r²SCAN gives the (010) facet of orthorhombic NaLiTe in Pnma (4.6 Å film) a γ_surf of 0.41 J/m².
r²SCAN gives a neutral vacancy on the Ga sublattice (site 3 of 4) in orthorhombic ordered GaP0.125As0.875 in Cmm2 (32-atom cell) a mean outward relaxation of the nearest neighbours around the defect of -0.172 Å and a maximum displacement of a host atom from its unrelaxed position of 0.223 Å.
optB86b-vdW gives a neutral vacancy on the Zr sublattice (14-fold site) in cubic Zr4O in Pm-3m (40-atom cell, O-rich) (remark: doubtful: it includes the strain energy of another functional's geometry) an E_form of 0.96 eV.
HSE06 gives the (010) facet of monoclinic Cu2CdIn2Se5 in Cm (8.3 Å film) a calculated minimum direct energy gap of 1.423 eV.
r²SCAN predicts that the (001) facet of orthorhombic antiperovskite Sr3SiO (10.6 Å film) has an ionization potential of 1.90 eV.
r²SCAN gives monoclinic Mg2HgZnTe4 in Pm a lattice parameter a of 7.836 Å, a b-axis length of 4.524 Å and a cell length c of 7.853 Å.
PBEsol+DMFT gives TiWPt2Si4 in P4/mmm a largest paramagnetic-state d-shell local moment at long times of 0.160 μ_B and a largest instantaneous d-shell magnetic moment of 1.636 μ_B.
rVV10 predicts that monoclinic Sb2SSeTe in C2/m has a bulk elastic modulus of 36 GPa.
optB86b-vdW gives hexagonal Ru3Ni in P-6m2 a mean density of states in a window of roughly ±0.2 eV centred on E_F of 0.973 states/eV per atom and an average band velocity magnitude at E_F of 4.029 10⁵ m/s.
r2SCAN+SOC gives a neutral vacancy on the W sublattice (site 1 of 2) in monoclinic NbW2MoSe8 in Cm (24-atom cell) a mean density of states in a window of roughly ±0.4 eV centred on E_F of 0.150 states/eV per atom.
r2SCAN+D3(BJ) gives triclinic CdHgV2O6 in P1 (remark: doubtful) a hole effective mass m_h* harmonically averaged over directions of 0.557 m_0.
r²SCAN predicts that ZrRuCo4 in F-43m has a V/N of 12.9 Å^3/atom.
PBEsol gives the (010) facet of orthorhombic silver aluminium sulfide (AgAlS2) in Pna21 (11.8 Å film) an E_vac − E_CBM of 4.07 eV.
vdW-DF2 gives the (101) facet of tetragonal zinc aluminum selenide (ZnAl2Se4) in I-42m (14.6 Å film) an ionization potential of 6.23 eV.
DD-RSH-CAM gives monoclinic CaIn2Te2S2 in C2 a calculated band gap of 2.65 eV.
HSE06 predicts that the (010) surface of CoNi2Te2 in Ibam (10.4 Å film) has a mean density of states in a window of roughly ±0.2 eV centred on E_F of 0.317 states/eV per atom.
HSE12 predicts that a (110) film of YScAgCu (about 10 Å thick) has a mean density of states in a window of roughly ±0.2 eV centred on E_F of 0.569 states/eV per atom.
PBEsol predicts that Ga at the Si position (next to 6 Fe, 1 Mn and 6 Si) in rhombohedral MnFe3Si4 in R3 (1 in 16) has a substitutional energy of 1.21 eV.
DD-r2SCANH predicts that P at the S position (site 1 of 3) in trigonal HfPt2S3Se3 in P3m1 (1 in 12) (remark: doubtful: the step to a band edge, which was taken from another method's bands, may not hold here) has a calculated HOMO-LUMO gap of 0.000 eV.
r²SCAN gives monoclinic Be2Ge2PSb3 in C2 a G_H of 46.28 GPa, a Young's modulus (Voigt–Reuss–Hill average) of 112.1 GPa, a Poisson's ratio from the Hill-averaged bulk and shear moduli of 0.211, a longitudinal acoustic velocity (polycrystalline average) of 5.025 km s⁻¹, a transverse wave speed c_T in a polycrystalline solid of 3.042 km s⁻¹ and a Debye temperature derived from elastic moduli of 350.9 K.
PBEsol gives a neutral vacancy on the In sublattice in monoclinic KInP in C2/m (36-atom cell) a calculated largest gap near E_F of 0.327 eV and a calculated HOMO-LUMO gap of 0.000 eV.
HISS gives cubic Ca4CdAg3 in Im-3m a V/N of 27.3 Å^3/atom.
EAM (force field) gives monoclinic Fe3Co6Ni4Pd2 in Cm a Debye temperature derived from elastic moduli of 353.9 K.
r2SCAN+D3(BJ) predicts that monoclinic CdHg2S3 in C2 has a lattice parameter a of 6.937 Å, a b-axis length of 4.218 Å and a cell length c of 9.636 Å.
HSE12s predicts that NaAgTa2N4 in I-4 has a V/N of 15.2 Å^3/atom.
HSE06 predicts that the (100) facet of orthorhombic PtTe5 in Cmmm (8.2 Å film) (remark: doubtful) has a mean density of states in a window of roughly ±0.2 eV centred on E_F of 0.509 states/eV per atom.
HSE06 gives the (110) facet of cubic WMn2Si in Fm-3m (10.1 Å film) a net spin moment of 0.46 Bohr magnetons per atom.
PBEsol gives a neutral Co vacancy in TiCo2Cu in P4/mmm (32-atom cell) a mean density of states in a window of roughly ±0.4 eV centred on E_F of 0.793 states/eV per atom, a spin polarization near the Fermi level of -44.19 %, a total spin magnetic moment of the cell of 4.607 μ_B and a largest on-site spin moment of 0.605 μ_B.
r2SCAN-L predicts that tetragonal MgV2O4 in I41/amd has a mean density of states in a window of roughly ±0.4 eV centred on E_F of 0.523 states/eV per atom and a largest on-site spin moment of 1.695 μ_B. When MgV2O4 (I41/amd) is measured, the ordered moment is 0.7 μB (for V, neutron diffraction).
PBEsol predicts that a neutral Sn interstitial in Zr3Nb2Sn3 in P63/mcm (32-atom cell, from the pure elements) has an E_form of -0.13 eV.
HSE06 gives Pb at the Ag position in tetragonal HfZrAg in P4/nmm (1 in 8) (remark: doubtful: it includes the strain energy of another functional's geometry) a substitutional energy of -0.33 eV.
HISS gives the (001) facet of tetragonal Rh4InSn6 in I-42m (9.7 Å film) (remark: doubtful: it includes the strain energy of another functional's geometry) a γ_surf of 1.11 J/m².